Calculations on Al4In2N5Sb (space group P3m1, no. 156) (ε_biax = +2% in the (0001) plane, all other strains zero) with r2SCAN+rVV10 yield a computed electronic band gap of 0.00 eV.
With DFT-PBE, we obtain for ordered FeSn0.25Si0.75 (space group R3, no. 146) a computed electronic band gap of 0.00 eV.
Calculations on Sr2CaWO6 (space group Fm-3m) with DFT (r2SCAN) yield a computed electronic band gap of 2.93 eV. Measurements on Sr2CaWO6 (P21/c) find a band gap of 3.6 eV (powder, diffuse reflectance).
Calculations on ordered AlTe0.25Se0.25S0.5 (space group P3m1, no. 156) (in the unit cell of Ga4TeSeS2) with PBE0@PBE yield a computed electronic band gap of 1.78 eV.
With PBE+D3(BJ), we obtain for GaAl2BN4 (space group Aem2) a computed electronic band gap of 3.03 eV.
With hybrid DFT (HSE06), we obtain for CdRh2O4 (space group Fd-3m) a computed electronic band gap of 2.75 eV.
Calculations on hexagonal Na3Sb (space group P63/mmc) (at 1 GPa) with HSE06@PBE yield a computed electronic band gap of 1.16 eV. In experiments on Na3Sb (hexagonal, P63/mmc), the band gap is 1.1 eV (n-type photocathode).
Calculations on SnSi5C6 (space group Cm, no. 8) with GFN1-xTB (tight binding) yield a computed electronic band gap of 1.91 eV.
Calculations on InBNP (space group P3m1, no. 156) (P = 5 GPa) with DFT (LDA) yield a computed electronic band gap of 0.00 eV.
With DFT (LDA), we obtain for half-Heusler AuLiSb (uniaxial [110] strain of +3%) a computed electronic band gap of 0.00 eV.
With vdW-DF-cx, we obtain for Al3Y (space group Pm-3m, no. 221) (in the unit cell of YPt3) a computed electronic band gap of 0.00 eV.
With HSE06@PBE, we obtain for ordered In0.625Ga0.375Te (space group C2, no. 5) (ε_biax = +1.6% in the (100) plane, all other strains zero) a computed electronic band gap of 0.55 eV.